First-principles data

Calculations on MnCo4Ga3 (R-3m) (-2.4% biaxial strain in the (0001) plane) with HSE (remark: doubtful: the run may have ended in a false, metastable or unconverged electronic or spin state) yield a V/N of 12.7 A^3/atom.

With HSEsol, we obtain for HgZn2Pb3Te6 (C2/m) a V/N of 28.5 A^3/atom.

Calculations on Bi2In2Se5 (P-3m1) (-1.5% biaxial strain in the (0001) plane) with HSE06+D3(BJ) yield a V/N of 25.4 A^3/atom.

Calculations on PdGeS4 (C2/m) with r²SCAN+rVV10 yield a V/N of 19.2 A^3/atom.

Calculations on silicon carbide (Cm) with PET-MAD-S 1.6 (machine-learned potential) yield a V/N of 10.5 A^3/atom. Measurements on SiC (R3m) find a volume of 10.33 Å³/atom (diffraction).

With DFT-LDA, we obtain for Cs2TeCl2Br4 (I4/mmm) a V/N of 31.4 A^3/atom.

Calculations on Cu4KP3 (R-3m) with MACE-MPA-0 (machine-learned potential) yield a V/N of 17.9 A^3/atom.

Calculations on C15b Laves phase SnCu4Mg (+2% biaxial strain in the (001) plane) with GGA-PBEsol yield a V/N of 14.4 A^3/atom.

With HSE, we obtain for ScHfB4 (Immm) a V/N of 9.9 A^3/atom.

Calculations on Rb2TlNO4 (Imm2) with mBEEF yield a V/N of 18.5 A^3/atom.

Calculations on MgTe (Fm-3m) (+0.5% biaxial strain in the (001) plane) with PET-OMat-S (machine-learned potential) yield a V/N of 26.8 A^3/atom. Measurements on unstrained MgTe (P63mc) find a volume of 32.42 Å³/atom (diffraction).

With GGA-PBEsol, we obtain for La2MnFeO6 (R-3) a V/N of 11.4 A^3/atom.